indium monophosphide, +1% (111) biaxial strain; GFN1-xTB (tight binding); energy relative to the unstrained cell: 1.982 meV/atom; mean in-plane stress, positive in tension: 1.192 GPa
Mo1 P3 Ta1 W1 (space group P3m1, #156); PET-OMat-S (machine-learned potential); formation energy: -0.66 eV per atom
gold, at a pressure of 6 GPa; PBEsol; elastic constant C44: 46.75 GPa; Poisson's ratio (Hill average): 0.431; longitudinal speed of sound in a polycrystal: 3.555 km/s; transverse speed of sound in a polycrystal: 1.239 km/s; elastic Debye temperature: 164.9 K; vs expt.: Au (Fm-3m) at ambient pressure: longitudinal speed of sound 3240 m/s (293 K, hard-drawn), transverse speed of sound 1200 m/s (293 K, hard drawn), Debye temperature 165 K (compiled low-temperature limit); Au (fcc, Fm-3m) at ambient pressure: C44 42 GPa, Poisson's ratio 0.42
strontiofluorite (strontium difluoride), +0.75% (110) biaxial strain; PBEsol; lowest optical phonon at the zone centre (negative if imaginary): 206.8 cm⁻¹; mean lattice thermal conductivity at 300 K: 7.735 W/(m K); mean lattice thermal conductivity at 300 K with a single isotope of each element: 7.745 W/(m K); vs expt.: unstrained SrF2 (Fm-3m): thermal conductivity 8.5 W/(m K) (single crystal)